Simulation summary

Q: What does hybrid DFT (HSE06) give for Cr3Te4 (C2/m)?
A: The largest spin moment on one atom is 3.644 μB.
Experiment gives Cr3Te4 (C2/m) an ordered moment of 2.68 μB (monoclinic, single crystal, for Cr, 3 K, field-dependent magnetization M(H)).

Q: What does DFT (r2SCAN) give for NiP2O6 (P-1)?
A: The largest spin moment on one atom is 1.676 μB.

Task: estimate the PBE+U result for monoclinic CoMgGe$_2$O$_6$ (C2/c, No. 15).
Answer: largest spin moment on one atom 2.740 μB

Task: estimate the DFT-PBEsol result for hexagonal gadolinia (P-3m1, No. 164).
Answer: largest spin moment on one atom 6.880 μB

Q: What does DFT-PBE give for tetragonal MnHfSr$_2$O$_6$ (P4/mmm, No. 123) (under uniaxial strain of +4.5% in the [100] direction, other dimensions fixed) (remark: not the ground state)?
A: The largest spin moment on one atom is 2.821 μB.

Q: What does DFT (LDA) give for cubic cesium manganese fluoride (remark: not the ground state)?
A: The largest spin moment on one atom is 4.434 μB.
Measurements on it find an ordered moment of 4.77 μB (for Mn, 10 K, neutron powder diffraction).

Task: estimate the DFT-PBEsol result for monoclinic VNaPO$_5$ (C2/c, No. 15) (ferromagnetic) (remark: doubtful: two programs disagree under PBEsol).
Answer: largest spin moment on one atom 1.024 μB

Task: estimate the DFT (r2SCAN) result for trigonal MnSr$_3$Si$_5$O$_{14}$ (P321, No. 150).
Answer: largest spin moment on one atom 4.550 μB

Q: What does PBEsol+U give for rhombohedral Sb$_2$FeGaO$_6$ (R3, No. 146) (-4.5% (0001) biaxial strain)?
A: The largest spin moment on one atom is 4.135 μB.

Task: estimate the DFT (r2SCAN) result for TlV3O8 (P21/m).
Answer: largest spin moment on one atom 0.000 μB

Q: What does DFT-PBEsol give for cubic europium telluride (Fm-3m, No. 225)?
A: The largest spin moment on one atom is 6.598 μB, the Poisson's ratio (Hill average) is 0.227, the longitudinal speed of sound in a polycrystal is 3.248 km/s, the transverse speed of sound in a polycrystal is 1.930 km/s and the elastic Debye temperature is 199.7 K.
Measurements on it find an ordered moment of 6.94 μB (NaCl type, for Eu, extrapolated to 0 K) and a Debye temperature of 189 K (NaCl type, from elastic constants).

Q: What does AM05 give for grattarolaite (Fe$_3$PO$_7$) (remark: not the ground state)?
A: The largest spin moment on one atom is 4.030 μB.
As measured, Fe3PO7 (R3m) has an ordered moment of 4.3 μB (rhombohedral, non-centrosymmetric, powder, for Fe).